First-principles data

With r2SCAN meta-GGA, we obtain for yttrium scandium zinc nitride (Y3Sc3Zn2N2) (#166) an a of 6.478 Å, a lattice constant c of 31.75 Å, a calculated density of 4.839 g/cc and an avg. NN distance rNN of 2.448 Å.
Calculations on FeGa2S4 (P-3m1) (spins alternating (0001) planes) with rev-vdW-DF2 yield an a of 3.623 Å, a lattice constant c of 12.22 Å, a calculated density of 3.867 g/cc and an avg. NN distance rNN of 2.287 Å. Measurements on FeGa2S4 (P-3m1) find a = 3.654, c = 12.056 Å (diffraction).
Calculations on yttrium telluride (Y8Te3) (#166) with r2SCAN meta-GGA yield an a of 3.965 Å, a lattice constant c of 78.66 Å, a calculated density of 5.089 g/cc, an avg. NN distance rNN of 3.256 Å, a shortest center-to-vertex distance in the Y coordination polyhedron of 3.032 Å and a longest Y–neighbour distance in the first coordination sphere of 3.965 Å.
Calculations on Eu2Rh2Al8SiGe3 (#107) (at 16 GPa) with DFT (PBEsol) yield an a of 5.649 Å, a lattice constant c of 15.93 Å, a calculated density of 6.348 g/cc, an avg. NN distance rNN of 2.460 Å, a shortest center-to-vertex distance in the Si coordination polyhedron of 2.269 Å and a longest Si–neighbour distance in the first coordination sphere of 2.467 Å.
With r2SCAN meta-GGA, we obtain for V8Ta intermetallic (#139) (+1.5% biaxial strain in the (001) plane) an a of 9.229 Å, a lattice constant c of 2.977 Å, a calculated density of 7.708 g/cc, an avg. NN distance rNN of 2.542 Å, a shortest center-to-vertex distance in the Ta coordination polyhedron of 2.726 Å and a longest Ta–neighbour distance in the first coordination sphere of 3.127 Å.
Calculations on NbMoIr2Co4 intermetallic (#65) with DFT (PBEsol) yield an a of 7.286 Å, a unit-cell edge length b of 7.406 Å, a lattice constant c of 3.700 Å, a calculated density of 13.46 g/cc and an avg. NN distance rNN of 2.577 Å.
With r2SCAN meta-GGA, we obtain for In3GaSb4 (I-42m) (+2% uniaxial strain along [110]) an a of 6.519 Å, a lattice constant c of 25.51 Å, a calculated density of 5.524 g/cc, an avg. NN distance rNN of 2.744 Å, a shortest center-to-vertex distance in the Sb coordination polyhedron of 2.682 Å and a longest Sb–neighbour distance in the first coordination sphere of 2.862 Å.
With r2SCAN+D3(BJ), we obtain for C7H8S (P21) (+2.4% biaxial strain in the (010) plane) an a of 5.617 Å, a unit-cell edge length b of 4.693 Å, a lattice constant c of 12.75 Å, a calculated density of 1.236 g/cc, an avg. NN distance rNN of 1.137 Å and a shortest center-to-vertex distance in the H coordination polyhedron of 1.082 Å.
Calculations on HfVS3Te (P3m1) (+3% biaxial strain in the (0001) plane) with r2SCAN+rVV10 yield an a of 3.677 Å, a lattice constant c of 12.07 Å, a calculated density of 5.323 g/cc, an avg. NN distance rNN of 2.532 Å, a shortest center-to-vertex distance in the Te coordination polyhedron of 2.809 Å and a longest Te–neighbour distance in the first coordination sphere of 2.809 Å.
Calculations on As2S3 (#2) (+0.5% uniaxial strain along [010]) with HSE06+D3 yield an a of 5.784 Å, a unit-cell edge length b of 8.897 Å, a lattice constant c of 10.60 Å, a calculated density of 3.169 g/cc, an avg. NN distance rNN of 2.251 Å and a shortest center-to-vertex distance in the S coordination polyhedron of 2.244 Å. As measured, As2S3 (P-1) has a = 5.758, b = 8.717, c = 10.268 Å (single crystal, single-crystal X-ray diffraction, on the paper's own axes). As measured, unstrained As2S3 (auripigment (orpiment), P21/c) has a density of 3.49 g/cm³.
Calculations on WTi2IrO8 (Cmm2) with r2SCAN meta-GGA yield an a of 6.622 Å, a unit-cell edge length b of 6.663 Å, a lattice constant c of 5.888 Å, a calculated density of 7.666 g/cc, an avg. NN distance rNN of 1.943 Å and a shortest center-to-vertex distance in the Ti coordination polyhedron of 1.885 Å.
With DFT (PBEsol), we obtain for Ta2NbSbO10 (#6) (+1.5% biaxial strain in the (010) plane) an a of 5.346 Å, a unit-cell edge length b of 3.543 Å, a lattice constant c of 12.62 Å, a calculated density of 5.116 g/cc, an avg. NN distance rNN of 1.878 Å and a shortest center-to-vertex distance in the Nb coordination polyhedron of 1.807 Å.